Compound; Symmetry; System; measured; Functional; Remark; Result
cubic ZrN; -; -; -; PBEsol+SOC; -; density of states within about 0.4 eV of the Fermi energy 0.321 states/eV per atom
As1 B2 Sb1; P-4m2, #115; +2% biaxial strain in the (100) plane; -; DFT-PBEsol; -; "longitudinal sound velocity v_l (polycrystalline) 6.467 km s⁻¹; transverse elastic wave velocity in the polycrystal 4.179 km s⁻¹; elastic Debye temperature θ_D 539.4 K"
defect chalcopyrite HgAl₂Te₄; -; -; -; PET-MAD-S 1.6 (machine-learned potential); -; "G_Hill 17.68 GPa; aggregate Young's modulus Y (VRH) 44.41 GPa; elastic modulus C11 44.80 GPa; elastic modulus C12 19.32 GPa; elastic modulus C13 25.03 GPa; elastic modulus C33 45.82 GPa"
Rb; I4/mmm, #139; -; Rb (Im-3m): volume 88.37 Å³/atom (77 K, diffraction); AM05; doubtful; cell volume per atom 73.0 A^3/atom